DFT results

HfV2SnS8 (Pm, No. 6), sheet, 1 layer / HISS / max. atomic spin moment ms: 1.106 Bohr magnetons
ordered AlAs0.4Sb0.6 (R3m, No. 160), neutral vacancy on the aluminum sublattice (V_{Al}) (site 5 of 5), 40-atom cell / AM05 / max. atomic spin moment ms: 0.231 Bohr magnetons
LiCoPO4 (C2/c, No. 15) / r²SCAN / max. atomic spin moment ms: 2.653 Bohr magnetons [measured: LiCoPO4 (olivine, Pnma): ordered moment 3.35 μB (for Co)]
CsYMnBr6 (P312, No. 149), (11-20) slab, 14.0 Å film / EV93 / max. atomic spin moment ms: 4.474 Bohr magnetons
Mn3PtS8 (R-3m) / r2SCAN+rVV10 / max. atomic spin moment ms: 3.130 Bohr magnetons
Mn3N2 (I4/mmm, No. 139), selenium substitutional on nitrogen (Se_{N}), 1 in 16 / HSE (remark: doubtful: the result may have an error that comes from the set-up or the analysis) / max. atomic spin moment ms: 3.673 Bohr magnetons
NiBi2F8 (C2/m), sheet, 1 layer / LDA+U (remark: not the ground state) / max. atomic spin moment ms: 1.794 Bohr magnetons
CoFeNiO4 (Imma), Zn substituting for Ni, 1 in 4 / HSE / max. atomic spin moment ms: 3.951 Bohr magnetons
MgZrTa2O8 (P2, No. 3), phosphorus substitutional on oxygen (P_{O}) (site 2 of 4), 1 in 16 / GGA-PBEsol (remark: doubtful: differences from other cells or methods may come from unequal k-meshes, smearings or other settings) / max. atomic spin moment ms: 0.362 Bohr magnetons
AlB2-type PuB2 (P6/mmm) / HSE (remark: not the ground state) / max. atomic spin moment ms: 4.724 Bohr magnetons
Mn2Cl2BrI (Cm) / r²SCAN / max. atomic spin moment ms: 4.579 Bohr magnetons
CrTiHfN3 (P3m1, No. 156), neutral vacancy on the hafnium sublattice (V_{Hf}), 24-atom cell / M06-SX (remark: not the ground state) / max. atomic spin moment ms: 2.955 Bohr magnetons
BaRuV2O8 (P-3m1, No. 164), (10-10) slab, 4.8 Å film / r²SCAN / max. atomic spin moment ms: 0.571 Bohr magnetons
Cr2O3, (010) film, about 8 Å thick, with Al for the outermost Cr / MS-B86bl / max. atomic spin moment ms: 2.843 Bohr magnetons
Cs6Fe2O5 (Cm, No. 8) / PBEsol+U / max. atomic spin moment ms: 3.593 Bohr magnetons
cubic SnTe, rhodium substitutional on tin (Rh_{Sn}), 1 in 16 / GGA-PBEsol / max. atomic spin moment ms: 0.323 Bohr magnetons
Cs2CrF6 (Fm-3m, No. 225), (110) slab, 12.6 Å film / r²SCAN / max. atomic spin moment ms: 1.711 Bohr magnetons
Ba4Al5 (P63/mmc, No. 194), cesium substitutional on barium (Cs_{Ba}) (10-fold site), 1 in 16 / r²SCAN (remark: doubtful) / max. atomic spin moment ms: 0.086 Bohr magnetons
MgV2O5 (Cmcm, No. 63) / mBEEF / max. atomic spin moment ms: 1.081 Bohr magnetons
BaCoTe2O8 (C2/m) / r²SCAN / max. atomic spin moment ms: 2.608 Bohr magnetons
CaAl2O4 (P21/m), Nb substituting for Al (site 2 of 2), 1 in 8 / mBEEF (remark: doubtful: differences from other cells or methods may come from unequal k-meshes, smearings or other settings) / max. atomic spin moment ms: 1.372 Bohr magnetons
cubic CaSiO3 perovskite (Pm-3m, No. 221), cobalt substitutional on calcium (Co_{Ca}), 12.5% Co / GGA-PBEsol (remark: doubtful: the cell's symmetry or starting geometry may have kept it from a lower structure) / max. atomic spin moment ms: 2.624 Bohr magnetons
CoAs2O6 (P-31m, No. 162), (11-20) slab, 7.2 Å film / r²SCAN (remark: not the ground state) / max. atomic spin moment ms: 2.641 Bohr magnetons
H2Cu3O2F4 (P21/c) / revM11 (remark: not the ground state) / max. atomic spin moment ms: 0.791 Bohr magnetons